## ceria (CeO2) [Fm-3m]
RPBE results
effective isotropic shear modulus μ: 62.4 GPa
Young's modulus of a randomly oriented polycrystal: 166 GPa
isotropic Poisson's ratio: 0.328
elastic stiffness c11: 314 GPa
elastic stiffness c12: 83.5 GPa
elastic stiffness c13: 83.5 GPa
expt.: shear modulus = 82.7 GPa (cubic fluorite, ceramic, ultrasonic shear sound speed and XRD density), Young's modulus = 249 GPa (fluorite, polycrystal, 298 K), Poisson's ratio = 0.3 (fluorite), C11 = 403 GPa (fluorite, single crystal, 298 K), C12 = 105 GPa (Brillouin scattering)

## IrAs3 [No. 204]
rev-vdW-DF2 results
effective isotropic shear modulus μ: 85.8 GPa
Young's modulus of a randomly oriented polycrystal: 212 GPa
isotropic Poisson's ratio: 0.234
elastic stiffness c11: 259 GPa
elastic stiffness c12: 69.9 GPa
elastic stiffness c13: 69.9 GPa

## rhombohedral B4C
DFT (PBEsol) results
effective isotropic shear modulus μ: 172 GPa
Young's modulus of a randomly oriented polycrystal: 415 GPa
isotropic Poisson's ratio: 0.204
elastic stiffness c11: 503 GPa
elastic stiffness c12: 126 GPa
elastic stiffness c13: 79.2 GPa
expt.: shear modulus = 188 GPa (ceramic, hot-pressed, 99.6% dense, resonance frequency), Young's modulus = 450 GPa, Poisson's ratio = 0.2 (ceramic, 296 K, hot pressed, porosity <5%)

## orthorhombic perovskite NaMnF3
revPBE+D3 results
effective isotropic shear modulus μ: 25.4 GPa
Young's modulus of a randomly oriented polycrystal: 66.5 GPa
isotropic Poisson's ratio: 0.308
elastic stiffness c11: 106 GPa
elastic stiffness c12: 39.0 GPa
elastic stiffness c13: 46.3 GPa